Calculated properties

1. Sc4Ni4Ga3Si (scandium nickel gallium silicide) in No. 10: AM05 (remark: doubtful: it includes the strain energy of another functional's geometry) mixing enthalpy with respect to Imma ScNiGa and Imma ScNiSi 1.272 meV/atom
2. K2LaReN4 in I-4, (100) surface, 6.1 Å film: r2SCAN meta-GGA E_surf 0.2 J/m2
3. LiLaGe2 in Pnma, neutral Li vacancy, 32-atom cell, from the pure elements: MACE-MPA-0 (machine-learned potential) defect formation energy 1.1 eV
4. K2MnCl4Br2 in No. 139, (101) surface plane, 5.7 Å thin film: HSE06 hybrid DFT calculated E_gap 1.7 eV
5. GeSi7 in No. 121, Sb_Si (site 2 of 3), substitution level 1/28: AM05 (remark: doubtful: it includes the strain energy of another functional's geometry) ΔE_sub 0.9 eV
6. Cs2LiCoC6N6 in Fm-3m, neutral N vacancy, 32-atom cell: HISS (remark: doubtful) calculated largest gap near EF 3.093 eV
7. HfTiP (hafnium titanium phosphide) in No. 157, Zr_Hf, substitution level 1/9: r2SCAN+rVV10 (remark: doubtful: it includes the strain energy of another functional's geometry) ΔE_sub -0.3 eV
8. intermetallic Ti3TaNb in No. 12, (110) surface plane, 6.4 Å thin film: HSE06 hybrid DFT density of states within about 0.2 eV of the Fermi energy 1.008 states/eV per atom
9. H2MnSeO5 in C2/c, neutral H vacancy, 36-atom cell, from the pure elements: DFT (PBEsol) (remark: not the ground state) defect formation energy 1.0 eV
10. BiGaSe3 (bismuth gallium selenide) in No. 2, neutral F_i, 30 atoms/cell: HSE06 hybrid DFT calculated largest gap near EF 1.125 eV, calculated electronic gap between occupied and empty levels 0.000 eV
11. silver indium diselenide, (11-20)-oriented slab, ~9 Å thick, indexed on the ordered crystal's axes, outermost Se replaced by S: DFT (PBEsol) ionisation energy 5.5 eV
12. La3FeC3 in Cmcm, (100) surface, 8.6 Å film: DFT (PBEsol) net magnetization 0.3 Bohr magnetons per atom
13. Mg4RhNi in I422, neutral Mg vacancy, 24-atom cell: HSE06 hybrid DFT density of states within about 0.4 eV of the Fermi energy 0.328 states/eV per atom
14. half-Heusler ZrPdGe, (110) surface plane, 10.8 Å thin film: mTASK calculated E_gap 0.3 eV
15. SnGe7 in C2/m, neutral Ge-on-Sn antisite, 32-atom cell, Ge-rich: r2SCAN meta-GGA defect formation energy 0.1 eV
16. T′-lanthanum cuprate, Ta_La, substitution level 1/10: BEEF-vdW density of states within about 0.4 eV of the Fermi energy 0.095 states/eV per atom
17. KScS2 (potassium scandium sulfide) in No. 166, Cl_S, substitution level 1/14: r2SCAN meta-GGA a-axis lattice constant 3.828 angstrom, lattice constant c 21.74 angstrom, average nearest-neighbor distance at the 3-coordinate dopant site 2.811 angstrom, relative change in volume per atom 0.007 %
18. intermetallic Co4Ni6CuRu in No. 139: SevenNet-0 (machine-learned potential) E_f 0.1 eV atom⁻¹
19. Rb2TlFeO4 (rubidium thallium iron oxide) in No. 82: MACE-MPA-0+D3(BJ) (machine-learned potential) (remark: not the ground state) elastic stiffness constant C44 18.34 GPa, maximum phonon frequency at Γ (simulation cell) 631.2 cm-1, polycrystalline Poisson's ratio ν (Hill average) 0.367, longitudinal wave speed cL in a polycrystal 3.276 km s⁻¹, transverse elastic wave velocity in the polycrystal 1.503 km s⁻¹, θD from elastic constants 189.4 K
20. Ag2In2STe3 in No. 5, P_S, substitution level 1/4: DFT (PBEsol) ΔE_sub 1.2 eV
21. rock-salt BaO in Fm-3m: HSE06 hybrid DFT polycrystalline shear modulus in the Voigt-Reuss-Hill approximation 37.58 GPa, Young's modulus E in the Hill approximation 96.69 GPa, elastic stiffness constant C11 126.0 GPa, elastic stiffness constant C12 50.18 GPa, elastic stiffness constant C44 37.35 GPa, polycrystalline Poisson's ratio ν (Hill average) 0.286 [measured: shear modulus = 36.7 GPa, C11 = 126.1 GPa (experimental value quoted from Madelung's handbook), C12 = 48.1 GPa (single crystal, 293 K, ultrasonic), C44 = 34 GPa (single crystal, single-crystal ultrasonics), Poisson's ratio = 0.297 (isotropic average of measured elastic constants)]
22. CdBiS2Cl in No. 12, neutral Cl_i, 30 atoms/cell: r2SCAN meta-GGA maximum atomic displacement in the host lattice 2.341 angstrom
23. La3ScH4I8 in No. 44: rVV10 E_f -1.5 eV atom⁻¹
24. L12 Ni3Ge: HSE12 (remark: doubtful: the average over energy may be far from the value at the Fermi level itself, and can even change the other way) density of states within about 0.4 eV of the Fermi energy 0.390 states/eV per atom
25. stannite Cu2CdSnS4 in I-42m, Si substituting for Sn, 1 in 4: DFT (PBEsol) ΔE_sub -0.7 eV
26. BaMo3Te3 (barium molybdenum telluride) in No. 176: r2SCAN meta-GGA elastic stiffness constant C33 172.7 GPa, elastic stiffness constant C44 37.55 GPa, polycrystalline Poisson's ratio ν (Hill average) 0.256, longitudinal wave speed cL in a polycrystal 3.554 km s⁻¹, transverse elastic wave velocity in the polycrystal 2.035 km s⁻¹, θD from elastic constants 225.7 K
27. BaCu2P2 (barium copper phosphide) in No. 139, (101) surface plane, 11.3 Å thin film: MACE-MPA-0 (machine-learned potential) E_surf 0.5 J/m2
28. intermetallic CaMg2Au2 in No. 123, neutral Ca_Au, 30-atom cell, chemical potentials of the pure elements: optPBE-vdW (remark: doubtful: it includes the strain energy of another functional's geometry) defect formation energy 2.2 eV
29. CdZn2SSe2 in I-4m2, (100) surface, 10.0 Å film: DFT (PBEsol) ionisation energy 5.6 eV
30. intermetallic Ba2Ca7 in No. 162, (0001) surface plane, 9.7 Å thin film: optB88-vdW work function 1.6 eV
31. zinc(II) oxide in No. 61, neutral V_Zn, Zn-rich case, periodic cell with 32 atoms: HSE06 hybrid DFT (remark: doubtful: it includes the strain energy of another functional's geometry) defect formation energy 7.0 eV
32. ZrTaC2 (zirconium tantalum carbide) in No. 12, (010) surface plane, 8.0 Å thin film: BLYP work function 2.9 eV